First-principles data

With GGA-PBEsol, we obtain for tetragonal In₃As₂Sb [I4̄m2, no. 119] an a-axis lattice constant of 4.417 Å, a lattice constant c of 18.64 Å, a calculated density of 5.627 g cm⁻³ and a ⟨d_NN⟩ of 2.680 Å.

With GGA-PBEsol, we obtain for trigonal CaMg₂Sb₂ (calcium magnesium antimonide) [P3̄m1, no. 164] ((0001) biaxial strain, ε = -1.5%) an a-axis lattice constant of 4.573 Å, a lattice constant c of 7.538 Å, a calculated density of 4.040 g cm⁻³, a ⟨d_NN⟩ of 2.893 Å, a minimum distance from Sb to its nearest neighbors of 2.814 Å and a largest Sb–ligand distance in the first coordination shell of 3.208 Å. When unstrained CaMg2Sb2 (Al2CaSi2 type, P-3m1) is measured, the density is 3.95 g/cm³ (direct density measurement). When unstrained CaMg2Sb2 (CaAl2Si2 type, trigonal, P-3m1) is measured, a = 4.66, c = 7.58 Å (literature diffraction).

Calculations on BaAuSb [P63/mmc] with GGA-PBEsol yield an a-axis lattice constant of 4.745 Å, a lattice constant c of 9.228 Å, a calculated density of 8.418 g cm⁻³ and a ⟨d_NN⟩ of 3.020 Å. When it is measured, a = 4.746, c = 9.298 Å (diffraction).

Calculations on zinc-blende GaSb [F-43m] (+0.75% uniaxial strain along [111]) with GGA-PBEsol yield an a-axis lattice constant of 6.115 Å, a calculated density of 5.562 g cm⁻³, a ⟨d_NN⟩ of 2.646 Å, a minimum distance from Sb to its nearest neighbors of 2.646 Å, a largest Sb–ligand distance in the first coordination shell of 2.655 Å and a mean lateral strain ε_lat of -0.213 %. When unstrained GaSb (F-43m) is measured, a = 6.095 Å (298 K). When unstrained GaSb (zincblende, F-43m) is measured, the density is 5610 kg/m³, or 5.61 g/cm³ (298 K).

With GGA-PBEsol, we obtain for trigonal SrMg₂N₂ (strontium magnesium nitride) [P3̄m1, no. 164] (uniaxial strain ε = -1.6% along [112̄0]) an a-axis lattice constant of 3.603 Å, a lattice constant c of 6.349 Å, a calculated density of 3.860 g cm⁻³, a ⟨d_NN⟩ of 2.254 Å, a minimum distance from Mg to its nearest neighbors of 2.141 Å and a largest Mg–ligand distance in the first coordination shell of 2.247 Å. In the lab, unstrained SrMg2N2 (P-3m1) shows a = 3.622, c = 6.359 Å.

With GGA-PBEsol, we obtain for rock-salt CdO ((111) biaxial strain, ε = -1.5%) an a-axis lattice constant of 4.669 Å, a calculated density of 8.383 g cm⁻³, a ⟨d_NN⟩ of 2.335 Å, a minimum distance from Cd to its nearest neighbors of 2.335 Å, a largest Cd–ligand distance in the first coordination shell of 2.335 Å and a (111) out-of-plane strain of 1.637 %. Experiment gives unstrained CdO (cubic, Fm-3m) a density of 8150 kg/m³, or 8.15 g/cm³ (298 K). Experiment gives unstrained CdO (sodium chloride structure, Fm-3m) a = 4.69 Å (298 K).

With GGA-PBEsol, we obtain for TaP [I41md] (at 2 GPa) an a-axis lattice constant of 3.302 Å, a lattice constant c of 11.25 Å, a calculated density of 11.48 g cm⁻³, a ⟨d_NN⟩ of 2.504 Å, a minimum distance from Ta to its nearest neighbors of 2.504 Å and a largest Ta–ligand distance in the first coordination shell of 2.513 Å. Measurements on TaP (I41md) at ambient pressure find a density of 11.143 g/cm³ (X-ray). Measurements on TaP (body-centred tetragonal, non-centrosymmetric, I41md) at ambient pressure find a = 3.32, c = 11.34 Å (single crystal, 300 K, x-ray diffraction).

Calculations on Al3P2Sb [I-4m2] with GGA-PBEsol yield an a-axis lattice constant of 4.034 Å, a lattice constant c of 17.05 Å, a calculated density of 3.169 g cm⁻³, a ⟨d_NN⟩ of 2.436 Å, a minimum distance from Sb to its nearest neighbors of 2.605 Å and a largest Sb–ligand distance in the first coordination shell of 2.605 Å.

Calculations on AlB2-type NbB2 [P6/mmm] (+2% biaxial strain in the (11-20) plane) with GGA-PBEsol yield an a-axis lattice constant of 3.135 Å, a lattice constant c of 3.353 Å, a calculated density of 6.763 g cm⁻³, a ⟨d_NN⟩ of 2.005 Å, a minimum distance from Nb to its nearest neighbors of 2.448 Å and a largest Nb–ligand distance in the first coordination shell of 2.477 Å. When unstrained NbB2 (C32, P6/mmm) is measured, a = 3.1, c = 3.264 Å (Nb-rich). When unstrained NbB2 (hexagonal, P6/mmm) is measured, the density is 6.8 g/cm³ (298 K).

With GGA-PBEsol, we obtain for tetragonal Co₂ZrSi₂ (cobalt zirconium silicide) [I4/mmm, no. 139] (pressurized to 15 GPa) an a-axis lattice constant of 3.623 Å, a lattice constant c of 9.390 Å, a calculated density of 7.149 g cm⁻³, a ⟨d_NN⟩ of 2.303 Å, a minimum distance from Co to its nearest neighbors of 2.178 Å and a largest Co–ligand distance in the first coordination shell of 2.178 Å.

With GGA-PBEsol, we obtain for rhombohedral RbO₃I [R3m, no. 160] an a-axis lattice constant of 6.298 Å, a lattice constant c of 7.794 Å, a calculated density of 4.844 g cm⁻³, a ⟨d_NN⟩ of 2.077 Å and an average bond length from I to its 3 closest atoms of 1.835 Å. In the lab, it shows a = 6.413 Å and a density of 4.56 g/cm³.

With GGA-PBEsol, we obtain for hexagonal-diamond Ge (initial structure: lonsdaleite) an a-axis lattice constant of 3.996 Å, a lattice constant c of 6.587 Å, a calculated density of 5.297 g cm⁻³, a ⟨d_NN⟩ of 2.451 Å and a shortest Ge–X distance (X any atom) of 2.451 Å. In the lab, Ge (P63/mmc) shows a = 3.986, c = 6.577 Å (nanostructure, synchrotron X-ray diffraction). In the lab, Ge (diamond, Fd-3m) shows a density of 5.36 g/cm³ (293 K).